DFT results

Calculations on Pt3Zn3In2 (space group Pmm2) with PET-OMAD-S (machine-learned potential) yield a lowest zone-center optical phonon frequency (negative if imaginary) of -27.26 cm^-1.
Calculations on a free-standing 2D crystal of ZrTe2 (uniaxial ε = +0.5% along the shortest lattice translation) with DFT (PBEsol) yield a N(E) within ~0.2 eV of EF of 0.303 states/eV per atom, a strain energy Es of 0.343 meV/atom and a uniaxial stress as force per unit width (positive for tension) of 0.204 N/m.
With DFT (LDA), we obtain for 2H-GaAgO2 a lowest zone-center optical phonon frequency (negative if imaginary) of 34.98 cm^-1, a mean high-frequency relative permittivity of 6.254, a static refractive index n(0) averaged over directions of 2.501 and an optical anisotropy Δn (ne − no) of -0.209.
Calculations on Sn2GeSeTe2 (space group P-3m1, #164) (under +1.2% shear between [0001] and [1-100]) with DFT (PBE) yield a mean NN distance of 3.015 Å, a shortest Te–X distance (X in the first shell) of 3.012 Å and a longest Te–neighbour distance in the first coordination sphere of 3.188 Å.
Calculations on BiAgPI (space group R3m, #160) with DFT (LDA) (remark: without LO-TO splitting) yield a maximum zone-center phonon frequency (no LO-TO splitting) of 253 cm^-1.
Calculations on Hf2Zr2NbC3N2 (space group Imm2) with DFT (PBEsol) yield a N(E) within ~0.2 eV of EF of 0.275 states/eV per atom.
Calculations on MoReO6 (space group P4/mmm, #123) with RPBE (remark: doubtful: it includes the strain energy of another functional's geometry) yield a formation energy from the elements of -1.63 eV per atom.
With PET-OMat-S (machine-learned potential), we obtain for RhMn3N (space group Pm-3m, #221) (pressure: 12 GPa) a V/N of 10.3 Å^3/atom.
Calculations on Ba2SiO4 (space group Pnma) (at 6 GPa) with rigid-ion Morse (force field) yield a V/N of 15.3 Å^3/atom. When Ba2SiO4 (Pnma) at ambient pressure is measured, the volume is 15.84 Å³/atom (diffraction).
Calculations on Ruddlesden–Popper Ti2Sr3O7 (-1.6% strain applied along the [110] axis) with LAK yield a direction-averaged hole mass mh (harmonic mean) of 1.453 m0.
Calculations on Al4AsP3 (space group P-43m) with DFT (r2SCAN) yield an elastic tensor component C44 of 65.24 GPa, a Poisson's ratio (Hill) of 0.258, a calculated Vickers hardness (empirical relation) of 7.600 GPa, a longitudinal sound speed in the polycrystalline material of 7.536 km s⁻¹, a S-wave velocity of the polycrystalline material of 4.302 km s⁻¹ and a Debye temperature (elastic) of 515.5 K.
Calculations on buetschliite (CaK2C2O6) with DFT (PBEsol) (remark: without LO-TO splitting) yield a maximum zone-center phonon frequency (no LO-TO splitting) of 1419 cm^-1. Experimentally, CaK2C2O6 (R-3m) has a highest zone-centre phonon of 1401 cm⁻¹ (Raman spectroscopy).
Calculations on PtS2 (space group P-3m1) (+2% biaxial strain in the (0001) plane) with GFN1-xTB (tight binding) yield a V/N of 16.3 Å^3/atom. Experimentally, unstrained PtS2 (P-3m1) has a volume of 18.26 Å³/atom (diffraction).
With DFT (PBEsol), we obtain for ordered NbAs0.25P0.75 (space group Pmm2, #25) (-1.5% strain applied along the [010] axis) a lattice constant a of 3.355 Å, a length of lattice vector b of 3.307 Å, a cell parameter along the c axis of 11.44 Å, a density of 7.061 g/cm^3, a mean NN distance of 2.525 Å and a shortest P–X distance (X in the first shell) of 2.513 Å.
Calculations on InSb (space group P4/mmm) with DFT (PBE) yield a density of 6.980 g/cm^3, a mean NN distance of 3.339 Å, a lattice constant a of 3.339 Å, a cell parameter along the c axis of 5.049 Å and a ⟨d⟩ from the In site to its 14 NNs of 3.604 Å. In the lab, InSb (F-43m) shows a density of 5.77 g/cm³ (300 K).
Calculations on Ge5Si7 (space group Cm, #8) with DFT (PBEsol) yield a calculated minimum vertical band gap of 0.539 eV.
Calculations on zeta phase Zn13Fe with DFT (PBE) yield a V/N of 14.6 Å^3/atom. In experiments on Zn13Fe (C2/m), the volume is 14.66 Å³/atom (293 K, diffraction).
With r2SCAN+D3(BJ), we obtain for Cd2ZnCl6 (space group P-3m1) (+1.5% uniaxial strain along [11-20]) an average electron effective mass of 0.38 m0.
With DFT (r2SCAN), we obtain for AlNaSi2O6 jadeite (biaxially strained by -1.5% in the (001) plane) a strain energy Es of 4.650 meV/atom and an average of the two in-plane principal stresses (tension taken as positive) of -4.723 GPa.
Calculations on AlScBN3 (space group P3m1, #156) with DFT (PBE) yield a V/N of 10.4 Å^3/atom.
With GFN1-xTB (tight binding), we obtain for Ti8CN7 (space group Cmmm) (+2% biaxial strain in the (001) plane) a V/N of 9.5 Å^3/atom.
With DFT (PBEsol), we obtain for ordered In0.5Ga1.5O3 (space group Cm, #8) (biaxially strained by +0.5% in the (010) plane) a calculated band gap of 1.62 eV. Experimentally, In0.5Ga1.5O3 (alloy) has a band gap of 4.55 eV (PLD film).
With DFT (PBEsol), we obtain for TlCr2 (space group I4/mmm, #139) (+1% strain applied along the [001] axis) a lattice constant a of 3.022 Å, a cell parameter along the c axis of 9.635 Å, a density of 11.64 g/cm^3, a mean NN distance of 2.536 Å, a shortest Tl–X distance (X in the first shell) of 2.850 Å and a longest Tl–neighbour distance in the first coordination sphere of 3.022 Å.
With vdW-DF2, we obtain for CuBr2 (space group P-3m1) (remark: without LO-TO splitting) a maximum zone-center phonon frequency (no LO-TO splitting) of 140 cm^-1.